First-principles data

formula & symmetry & method & result & experiment \\
\hline
LaNb$_{2}$N$_{4}$ & Cmcm & DFT-r2SCAN & ⟨q$_{Bader}$⟩(La) 1.87 e; ⟨q$_{Bader}$⟩(Nb) 2.29 e; ⟨q$_{Bader}$⟩(N) -1.61 e & - \\
CuAu-I-type MnPd & - & DFT-r2SCAN & single-crystal elastic constant C11 238 GPa; single-crystal elastic constant C12 56.5 GPa; single-crystal elastic constant C13 123 GPa; single-crystal elastic constant C33 218 GPa; single-crystal elastic constant C44 102 GPa; single-crystal elastic constant C66 58.3 GPa & - \\
Ti$_{4}$Nb$_{3}$Al$_{9}$ & P4/mmm & DFT-r2SCAN & E$_{form}$ -0.40 eV per atom & - \\
Sr$_{2}$RuGa$_{3}$ & P6$_{3}$/mmc & DFT-r2SCAN & imaginary dielectric function ε$_{2}$ (interband only) at 3 eV 10; imaginary dielectric function ε$_{2}$ (interband only) at 5 eV 7.0 & - \\
Ba$_{2}$Pd$_{3}$Ga$_{4}$Ge & P-4m2 & DFT-r2SCAN & barium 5d density of states at the Fermi energy per eV per barium atom 0.56; palladium 4d density of states at the Fermi energy per eV per palladium atom 0.22; gallium 4s density of states at the Fermi energy per eV per gallium atom 0.066; gallium 4p density of states at the Fermi energy per eV per gallium atom 0.60; germanium 4s density of states at the Fermi energy per eV per germanium atom 0.074; germanium 4p density of states at the Fermi energy per eV per germanium atom 0.25 & - \\
KLi2LaCl6 & R3 & r2SCAN+rVV10 shifted to the HSE06 gap & refractive index at 589 nm (E ⊥ c) 1.72; refractive index along the c axis at 589 nm 1.71 & - \\
Ca$_{2}$N$_{2}$S & C2/c & DFT-r2SCAN & net magnetization 0.00 μB per atom & - \\
LiBa2NpO6 & C2/m & DFT-r2SCAN & mean Bader atomic volume of lithium 3.2 Å^3; mean Bader atomic volume of barium 22.8 Å^3; mean Bader atomic volume of neptunium 12.6 Å^3; mean Bader atomic volume of oxygen 14.3 Å^3 & - \\
Ho$_{2}$Te$_{5}$ & Cmcm & r2SCAN+rVV10 & volume 29.1 A^3/atom & - \\
Li$_{2}$CaAt$_{4}$ & C2/m & r2SCAN+rVV10 & volume 35.7 A^3/atom & - \\
La$_{3}$RhIn$_{3}$Ge$_{2}$ & P-62m & DFT-r2SCAN & lanthanum 5d density of states at the Fermi energy per eV per lanthanum atom 0.49; lanthanum 4f density of states at the Fermi energy per eV per lanthanum atom 0.058; rhodium 4d density of states at the Fermi energy per eV per rhodium atom 0.38; indium 5s density of states at the Fermi energy per eV per indium atom 0.056; indium 5p density of states at the Fermi energy per eV per indium atom 0.18; germanium 4s density of states at the Fermi energy per eV per germanium atom 0.036 & - \\
Ba$_{2}$AgTaO$_{6}$ & Fm-3m & DFT-r2SCAN & formation energy relative to the convex hull 59 meV atom⁻¹; cohesive energy per atom 5.65 eV per atom; ρ$_{calc}$ 7.70 g/cc; formation energy per atom including spin-orbit coupling -2.454 eV per atom & - \\
MgMn$_{2}$Ni$_{9}$ & P4/mmm & DFT-r2SCAN & Mn 3d PDOS per atom integrated over occupied states 5.7; band center ε_3d − E$_{F}$ of occupied Mn states -2.55 eV; Ni 3d PDOS per atom integrated over occupied states 8.9; band center ε_3d − E$_{F}$ of occupied Ni states -2.00 eV & - \\
Y$_{6}$Se$_{3}$S$_{2}$ & C2/m & DFT-r2SCAN & spectral extent of optical hyperbolicity 0.00 eV; average imaginary part of the interband relative permittivity (800–2500 nm) 32 & - \\
La$_{2}$Ir$_{4}$SnSb$_{3}$ & P-4m2 & DFT-r2SCAN & volume 21.7 A^3/atom & - \\
BiCdCl & Cm & r2SCAN+rVV10 & electron effective mass 0.21 mₑ & - \\
Na$_{4}$CuPoO$_{6}$ & C2/c & r2SCAN+U & electric field gradient V$_{zz}$ at Cu -10.7 ×10²¹ V/m²; Cu quadrupolar asymmetry parameter η$_{Q}$ 0.18; modulus of the copper nuclear quadrupole coupling e²Qq/h 56.8 MHz; max. NQR freq. (Cu) 28.5 MHz; electric field gradient V$_{zz}$ at Po 15.2 ×10²¹ V/m²; Po quadrupolar asymmetry parameter η$_{Q}$ 0.11 & - \\
C$_{6}$H$_{14}$O$_{6}$ & P2$_{1}$ & r2SCAN+rVV10 & volume 7.3 A^3/atom & volume 7.64 Å³/atom (100 K, diffraction) \\
TiAgIn$_{2}$ & P4/mmm & DFT-r2SCAN & single-crystal elastic constant C11 135 GPa; single-crystal elastic constant C12 50.8 GPa; single-crystal elastic constant C13 73.2 GPa; single-crystal elastic constant C33 131 GPa; single-crystal elastic constant C44 50.8 GPa; single-crystal elastic constant C66 53.4 GPa & - \\
ordered YMg$_{0.5}$Zn$_{0.5}$ & P4/mmm & DFT-r2SCAN & R(450 nm) 49 %; R(550 nm) 56 %; R(633 nm) 54 %; R(650 nm) 54 % & - \\
Na$_{2}$SrBr$_{2}$Cl$_{2}$ & C2/m & r2SCAN+rVV10 & minimum sodium–chlorine bond distance d$_{min}$ 2.74 Å; minimum sodium–bromine bond distance d$_{min}$ 2.82 Å; minimum strontium–chlorine bond distance d$_{min}$ 2.93 Å & - \\
CaAl2B28 & P1 & DFT-r2SCAN & bulk-to-shear modulus ratio 0.98; longitudinal sound velocity 13.1 km/s; S-wave velocity V$_{S}$ 8.61 km/s; Debye sound velocity v$_{D}$ 9.43 km/s; Debye temperature (Θ$_{D}$) 1405 K; glass limit of κ$_{lat}$ 4.2 W m⁻¹ K⁻¹ & - \\
Ag$_{4}$GeO$_{5}$ & I4 & r2SCAN shifted to the HSE06 gap & refractive index at 589 nm (E ⊥ c) 0.79; refractive index along the c axis at 589 nm 2.21 & - \\
Pd$_{9}$Ga$_{2}$Te & P4/mmm & DFT-r2SCAN & imaginary dielectric function ε$_{2}$ (interband only) at 3 eV 13; imaginary dielectric function ε$_{2}$ (interband only) at 5 eV 5.5 & - \\